Calculated properties

[MACE-MPA-0 (machine-learned potential)] rock salt cesium chloride: formation energy = -2.1 eV atom⁻¹; vs experiment: CsCl (Pm-3m): formation enthalpy -447 kJ/mol (298 K)
[SevenNet-0 (machine-learned potential)] PdNiB in Pmn21: G_VRH = 20.24 GPa, VRH Young's modulus = 58.74 GPa, VRH Poisson's ratio = 0.452, aggregate compressional wave velocity V_P = 5.144 km/s, polycrystalline transverse sound velocity = 1.530 km/s, Debye temperature from elastic constants = 231.6 K
[r²SCAN] Fe8Co5Ni3 in P2/m, gallium substitutional on cobalt (next to 1 Co, 8 Fe and 3 Ni), substitution level 1/10: N(E) within ~0.4 eV of E_F = 0.783 states/eV per atom, electron spin polarization in an energy window around E_F = -64.14 %, net spin magnetisation per cell = 61.9 μ_B, maximum atom-resolved spin moment = 2.830 μ_B
[PW91] La2HfTiO7 in Imma (remark: doubtful): average electron effective mass = 1.56 m_0
[GGA-PBE] FeI2, sheet, under +0.5% of biaxial strain in its plane (remark: not the ground state): unit cell dimension a = 4.041 angstrom, separation of the outermost nuclei along the surface normal = 3.207 angstrom
[PBE+D3(BJ)] WS2 in P63/mmc, sheet, 3 layers: cleavage energy = 0.6 J m-2
[r²SCAN] rock-salt TiN in Fm-3m, (001) surface, 12.6 Å film: computed band-gap energy = 0.0 eV; vs experiment: bulk TiN (rock-salt (B1), Fm-3m): band gap 0 eV (a metal, no gap)
[SevenNet-l3i5 (machine-learned potential)] Hg2ZnCdTe4 in I-42m: volume per atom = 35 Å3/atom
[SCAN] A15 trichromium silicide: N(E) within ~0.4 eV of E_F = 0.635 states/eV per atom
[r²SCAN] cubic tungstic oxide, neutral tungsten monovacancy, 32-atom simulation cell, W-rich chemical potentials (remark: doubtful: it includes the strain energy of another functional's geometry): formation enthalpy = 19.2 eV
[r²SCAN] Hg3S2Te in P3m1, zinc substitutional on mercury (next to 3 S and 1 Te), substitution level 1/12: substitution energy = -1.0 eV
[PET-MAD-S 1.6 (machine-learned potential)] InSbSeSTe, sheet (remark: doubtful: the cell and its end members may not have kept one structure): alloy formation energy referenced to the corresponding InSbSe2Te and InSbS2Te sheets = 1.859 meV per atom
[GGA-PBEsol] B2 iron monoaluminide: N(E) within ~0.2 eV of E_F = 1.098 states/eV per atom, average band velocity magnitude at E_F = 3.092 10⁵ m/s, electron spin polarization in an energy window around E_F = -76.53 %, maximum atom-resolved spin moment = 0.778 μ_B; vs experiment: ordered moment 0 μB (for Fe)
[GGA-PBE] (0001)-oriented C40 HfSn2 surface, slab thickness = 10.1 Å (remark: doubtful): N(E) within ~0.2 eV of E_F = 0.559 states/eV per atom
[GGA-PBEsol] zinc blende indium(III) nitride, neutral copper in an interstitial position, 32-atom simulation cell: computed occupied-unoccupied gap = 0.000 eV
[HSE03] KNaTa2O6 in Pmm2: computed band-gap energy = 3.3 eV
[PET-OMAD-S (machine-learned potential)] WMo6 in C2/m (remark: without LO-TO splitting): top zone-centre optical mode = 249 cm-1
[GGA-PBE] (010)-oriented CdIn surface in Cmmm, slab thickness = 18.9 Å: mean nearest-neighbour (NN) spacing = 3.220 angstrom, film thickness measured between the outermost atomic centers = 16.73 angstrom, separation of the closest pair of atoms = 3.199 angstrom
[GGA-PBEsol] GeSi3 in Cmcm, phosphorus substitutional on silicon (next to 2 Ge and 2 Si), 4.17% P doping: unit cell dimension a = 7.758 angstrom, length of lattice vector b = 10.93 angstrom, cell parameter along the c axis = 3.895 angstrom, average nearest-neighbor distance at the 4-coordinate dopant site = 2.374 angstrom, change in average atomic volume = -0.595 %
[GGA-PBEsol] 3C-SiC in F-43m (remark: doubtful): mixing energy relative to Si and C in the Fd-3m structure = -248.2 meV per atom
[optB88-vdW] iron monoboride in Pnma: magnetic moment per atom = 0.6 μB per atom; vs experiment: saturation moment per atom 0.56 μB (extrapolated to 0 K)
[GGA-PBEsol] TiO2-II in Pbcn, (010) surface, 5.5 Å film: mean nearest-neighbour (NN) spacing = 1.831 angstrom, film thickness measured between the outermost atomic centers = 4.318 angstrom, separation of the closest pair of atoms = 1.805 angstrom
[LDA] CdGeSe2 in R3m, two-dimensional (2D) nanosheet, 1 layer thick (remark: doubtful: it includes the strain energy of another functional's geometry): formation energy = -0.1 eV atom⁻¹
[GGA-PBE] K2TaNbO6 in Fm-3m, neutral potassium monovacancy, 30 atoms per supercell, pure elements as reference: formation enthalpy = 4.1 eV
[r²SCAN] Sb6S2Se3Te4 in P1, iodine substitutional on tellurium (site 4 of 4), substitution level 1/8: computed occupied-unoccupied gap = 0.000 eV
[HSE06@PBE] lead(II) selenide in Cmcm, two-dimensional (2D) nanosheet, 2 layers thick: computed band-gap energy = 1.5 eV; vs experiment: bulk PbSe (rocksalt, Fm-3m): band gap 0.26 eV (direct)
[GGA-PBE] BaSrTiMnO6 in Pmmm (remark: doubtful: it includes the strain energy of another functional's geometry): formation energy = -2.7 eV atom⁻¹
[r²SCAN] (110)-oriented magnesium metavanadate surface in C2/m, slab thickness = 6.4 Å: electron affinity χ = 5.0 eV
[GGA-PBEsol] Ga3Al9O16N2 in P1, dopants on nearby sites: unit cell dimension a = 6.411 angstrom, length of lattice vector b = 7.409 angstrom, cell parameter along the c axis = 7.526 angstrom, shortest N–N distance = 2.737 angstrom
[MACE-MPA-0 (machine-learned potential)] (11-20)-oriented Sb2InP3 surface in P-6m2, slab thickness = 7.0 Å: surface formation energy = 0.0 J m-2
[PET-MAD-S 1.6+D3(BJ) (machine-learned potential)] Ga4Al3N4P3 in Cm: incompressibility = 137 GPa
[LDA] AgSbO3 in P4/mbm: volume per atom = 12 Å3/atom; vs experiment: AgSbO3 (Fd-3m): volume 13.44 Å³/atom (298 K, diffraction)